| Crystal | Space group | Method | Result | expt. |
|---|---|---|---|---|
| LuAlO$_{3}$ | P6$_{3}$/mmc | r2SCAN | static dielectric constant 14 | LuAlO3 (hexagonal): static permittivity = 10 (film, accumulation capacitance) |
| CaSnP2Se6 | Pc | r2SCAN | magnetic moment 0.0 μB/atom | - |
| Th$_{2}$Au$_{3}$N$_{2}$ | I4/mmm | r2SCAN | formation energy -1.1 eV/atom | - |
| Sc$_{2}$AlO | P6$_{3}$/mmc | r2SCAN | magnetic moment 0.0 μB/atom | - |
| LiScIrSn | F-43m | isotropic Eliashberg theory in PBEsol | superconducting temperature by isotropic Eliashberg theory 0.2 K | - |
| VBO$_{4}$ | I-4 | r2SCAN | electronic permittivity 3.43; lowest optical vibration at Γ 117 cm⁻¹; highest vibration at Γ, with the longitudinal shift 1128 cm⁻¹ | - |
| Zr$_{2}$BTe | P6$_{3}$/mmc | r2SCAN | volume 19 Å³/atom | - |
| Ti$_{3}$Mo$_{3}$Al$_{2}$ | R32 | r2SCAN+rVV10 | spin polarisation of the current, negative for the minority spin 5 %; Fermi velocity 2.13 10⁵ m/s; lowest plasma frequency of any direction 2.59 eV; resistivity times mean free path 15.9 10⁻¹⁶ Ω m²; resistivity times mean free path, along the best axis 12.9 10⁻¹⁶ Ω m²; resistivity times mean free path, along the worst axis 17.9 10⁻¹⁶ Ω m² | - |
| NaNbO2F2 | Pc | r2SCAN | volume 13 Å³/atom | - |
| ZrCl | R-3m | r2SCAN | volume 24 Å³/atom | volume = 22.37 Å³/atom (diffraction) |
| LuYSnC | P6$_{3}$mc | a learned potential, quasi-harmonic to first order, on a structure that the potential relaxed and DFT didn't | thermal expansion along c at 300 K by a learned potential 5.9 10⁻⁶/K | - |
| BiBr3 | C2/m | r2SCAN+D4 | density-of-states mass of the electrons 0.95 mₑ; electrons' least distance to the next band, among the states near their edge 0.58 eV; electron mass in the lightest direction 0.55 mₑ; electron mass in the heaviest direction 3.45 mₑ; electrons' distance to the next band at their edge 0.68 eV; density-of-states mass of the holes 3.91 mₑ | - |